compound & space group & system & functional & remark & result & lab value \\
\hline
Fe2RuPd & P4/mmm & - & DFT (PBEsol) & not the ground state; doubtful: it includes the strain energy of another functional's geometry & formation energy 0.10 eV/atom & - \\
NaI & Fm-3m & +1.2% biaxial strain in the (001) plane & DFT (PBEsol) & - & static dielectric constant 7.7 & unstrained NaI (NaCl structure, Fm-3m): static permittivity 7.28 (288 K, at 1 MHz) \\
B2 AgCd & - & - & DFT (PBE) & - & density of states within about 0.2 eV of the Fermi level 0.265 states/eV per atom; mean Fermi velocity 14.89 10⁵ m/s; shear modulus (Hill average) 16.96 GPa; Young's modulus (Hill average) 47.34 GPa; elastic constant C11 78.89 GPa; elastic constant C12 74.13 GPa & - \\
antifluorite Rb2S & Fm-3m & - & DFT-LDA & - & volume 35.4 Å³/atom & volume 37.31 Å³/atom (diffraction) \\
FeSb₂ & Pa3̄ & - & DFT (PBEsol) & - & net magnetic moment 0.48 μB/atom & - \\
WSTe & P3̄m1 & -0.75% biaxial strain in the (0001) plane & PBE+D3(BJ) & - & strain normal to the (0001) plane 0.284 % & - \\
NiSnV₂O₈ & C2/m & - & DFT (PBE) & - & largest spin moment on one atom 1.538 μB & - \\
TlGa₃AlP₅ & R3m & - & BLYP+D3(BJ) & - & formation energy -0.33 eV/atom & - \\